| crystal | symmetry | system | method | remark | result | observed |
|---|---|---|---|---|---|---|
| rock salt indium(III) antimonide | - | uniaxial strain ∥ [111]: -1% | PBEsol | without LO-TO splitting | highest zone-center phonon frequency 111 cm⁻¹ | unstrained InSb (zincblende, F-43m): highest zone-centre phonon = 179.6 cm⁻¹ (300 K, polarized micro-Raman) |
| orthorhombic InYSr2Te5 | Cmc21 | - | HSE06@PBE | - | theoretical band gap 1.5 eV | - |
| tetragonal WAu2S4 | P-42m | - | PBE+D3(BJ) | - | volume 24 Å³ per atom | - |
| trigonal Zn2Cd2S3Te | P3m1 | - | PBE+D3(BJ) | - | volume 24 Å³ per atom | - |
| Ru2B3 | P63/mmc | +1% biaxial strain in the (0001) plane | r2SCAN | - | theoretical band gap 0.0 eV | - |
| CuPtSb | F-43m | - | r2SCAN | - | lowest optical phonon at the zone centre (negative if imaginary) 134.2 cm⁻¹ | - |
| L12 Pt3Fe | Pm-3m | - | PBEsol | not the ground state | lowest optical phonon at the zone centre (negative if imaginary) 111.8 cm⁻¹ | - |
| rhombohedral Al2LaYO6 | R3 | - | r2SCAN | - | volume 12 Å³ per atom | - |
| tetragonal Mn6SiSnC2 | P4/mmm | - | LDA | - | net magnetic moment 0.5 μB per atom | - |
| monoclinic Ti4ZrHfN6 | C2/m | - | PET-OMat-S (machine-learned potential) | - | volume 10 Å³ per atom | - |
| monoclinic AlGaB2N4 | Cm | +3% [001] uniaxial strain, lateral dimensions fixed | TPSS | - | theoretical band gap 3.6 eV | - |
| hexagonal CdPbSe2 | P-6m2 | lattice parameters set to PbZnSe2 values | r²SCAN+rVV10 | - | mean distance to the nearest neighbour 2.653 Å; mean distance from the Cd site to its 3 nearest neighbours 2.533 Å | - |
| trigonal VHfSSe3 | P3m1 | - | PBE+D3(BJ) | - | lattice constant a 3.529 Å; lattice constant c 23.36 Å; density 6.573 g/cm³; mean distance to the nearest neighbour 2.550 Å | - |
| tetragonal yttrium tantalate (YTaO4) | I-4m2 | +2.4% equibiaxial strain in (001) | r²SCAN+rVV10 | - | energy relative to the unstrained cell 14.91 meV/atom; mean in-plane stress, positive in tension 6.854 GPa | - |
| tetragonal HfAl2BaO6 | P4/mmm | - | PET-MAD-S 1.6 (machine-learned potential) | - | volume 10 Å³ per atom | - |
| calcite-type ferrous carbonate | - | uniaxial strain ∥ [1-100]: +3% | PET-OMat-S (machine-learned potential) | - | energy relative to the unstrained cell 4.036 meV/atom; uniaxial stress, positive in tension 4.034 GPa | - |
| orthorhombic VTi3Si8 | Amm2 | - | SCAN | doubtful: it includes the strain energy of another functional's geometry | formation energy -0.5 eV per atom | - |
| trigonal InAgAu3 | P3m1 | +2% (0001) biaxial strain, out-of-plane dimension fixed | PBE+D3 | - | density of states within about 0.2 eV of the Fermi level 0.335 states/eV per atom; energy relative to the unstrained cell 9.040 meV/atom; mean in-plane stress, positive in tension 3.543 GPa | - |
| triclinic SnGeBi2Te5 | P1 | ordering with P1 symmetry, 44% of pairs unlike | HSE06 | doubtful | theoretical band gap 0.4 eV | - |
| hexagonal La3BaAs3S | P-6m2 | - | HSE06 | - | theoretical band gap 1.2 eV | - |
| CdZnTe2 | Cm | +3% biaxial strain in the (001) plane, other dimensions held | HSE06@PBE | - | theoretical smallest direct gap 1.370 eV | - |
| trigonal PtVS2Se2 | P3m1 | - | rev-vdW-DF2 | - | density of states within about 0.2 eV of the Fermi level 0.407 states/eV per atom; spin polarisation near the Fermi level 71.40 %; largest spin moment on one atom 1.248 μB | - |
| tetragonal NiTiSi2 | P4/mmm | -1% equibiaxial strain in (001) | LDA (VWN) | - | density of states within about 0.2 eV of the Fermi level 0.486 states/eV per atom; mean Fermi velocity 4.224 10⁵ m/s | - |
| Ge2N2O | Cmc21 | - | revPBE+D3(BJ) | - | hole mass (harmonic mean over directions) 1.816 m_e | - |
| tetragonal AlFeLa2O6 | I4/m | -1.5% equibiaxial strain in (110) | PBE | doubtful: the cells may be in different spin or electronic states, so their differences needn't come from the stated change | density 6.834 g/cm³; mean distance to the nearest neighbour 2.024 Å; shortest distance from Fe to its first shell of neighbours 1.924 Å; longest distance from Fe to its first shell of neighbours 1.960 Å; strain normal to the (110) plane 0.018 % | - |
| zinc blende indium(III) nitride | - | - | r2SCAN | - | density 6.849 g/cm³; mean distance to the nearest neighbour 2.165 Å; lattice constant a 4.999 Å; shortest distance from In to another atom 2.165 Å | density = 6.97 g/cm³ (cubic, X-ray), a = 4.98 Å (3C, 298 K) |
| monoclinic Ta2SbAsO10 | Pm | external pressure of 10 GPa | optB86b-vdW | - | theoretical band gap 0.0 eV | - |
| rhombohedral NbLi2SbO6 | R3 | - | PBE0@PBE | - | theoretical smallest direct gap 5.447 eV | - |
| hexagonal In2Pt3 | P63/mmc | uniaxial strain ∥ [0001]: -2.25% | LAK | - | volume 20 Å³ per atom | - |
| tetragonal strontium aluminum tantalate (Sr2AlTaO6) | P4/mmm | +1% [100] uniaxial strain, lateral dimensions fixed | vdW-DF-cx | - | theoretical smallest direct gap 1.678 eV | - |
| monoclinic NbTa3N4O4 | Cm | +2% equibiaxial strain in (001) | mBJ | - | mean electron effective mass 1.48 electron masses | - |
| Mg2STe | P4/mmm | at 4 GPa | PBE | - | theoretical smallest direct gap 1.325 eV | - |